Within r²SCAN, TiTaSi4 [Amm2, no. 38] is found to have a computed band gap of 0.00 eV.
When bulk PdSeS (alloy, Pbca) is measured, the band gap is 0.65 eV. Within GGA-PBE, a PdSeS(100) slab [Pca21, no. 29] (8.7 Å film) is found to have a computed band gap of 0.00 eV.
In experiments on bulk ZrS2 (C6, P-3m1), the band gap is 1.68 eV (indirect). Within GGA-PBEsol, a 2D slab of zirconium(IV) sulfide (ZrS2) [P-3m1, no. 164] (2 layers) is found to have a computed band gap of 0.93 eV.
Within LDA, the (11-20) surface of ScCu2N2I [P-6m2] (9.7 Å film) is found to have a computed band gap of 0.00 eV.
Within LDA, Si3GeC4 [P-43m, no. 215] is found to have a computed band gap of 1.58 eV.
Within GGA-PBE, Ru4GeSi [Pmn21, no. 31] is found to have a computed band gap of 0.00 eV.
Within HSE06@PBE, a SnSi5(100) slab [I-4m2, no. 119] (4.0 Å film, hydrogen-capped) is found to have a computed band gap of 2.23 eV.
Within PBE+D3(BJ), yttrium(III) bromide (YBr3) [C2/m, no. 12] is found to have a computed band gap of 3.61 eV.